First-principles data

- cubic TlUO₃ [Pm-3m]: r2SCAN atomic volume 16.2 A^3/atom
- Rb3NaRu2O8 [P-3m1]: r2SCAN atomic volume 17.9 A^3/atom
- V6O13 [P-1]: HSE06 atomic volume 11.5 A^3/atom; vs observed: V6O13 (Pc): volume = 11.52 Å³/atom (95 K, diffraction)
- orthorhombic Sc₃IrO [Cmcm]: r2SCAN atomic volume 16.1 A^3/atom
- cubic Mg₄Te₃Se [Pm-3m]: r2SCAN atomic volume 25.0 A^3/atom
- rhombohedral Sc₂HfN₂ [R-3m]: r2SCAN atomic volume 14.2 A^3/atom
- monoclinic Ru₂O₅ [C2/c]: r2SCAN atomic volume 10.6 A^3/atom
- K2Zn(SO4)2·6H2O [P21/c]: r2SCAN+U+rVV10 atomic volume 10.1 A^3/atom; vs observed: volume = 10.62 Å³/atom (diffraction)
- monoclinic Ca₃Si₄P₆ [P2₁/m]: r2SCAN atomic volume 21.1 A^3/atom
- orthorhombic CsBeAsO₄ [Pna2₁]: r2SCAN atomic volume 15.4 A^3/atom; vs observed: volume = 15.20 Å³/atom (293 K, diffraction)
- tetragonal Ta₃Ga₂ [P4/mbm]: r2SCAN atomic volume 16.4 A^3/atom
- orthorhombic GaNb₂VO₈ [P2₁2₁2]: r2SCAN atomic volume 10.7 A^3/atom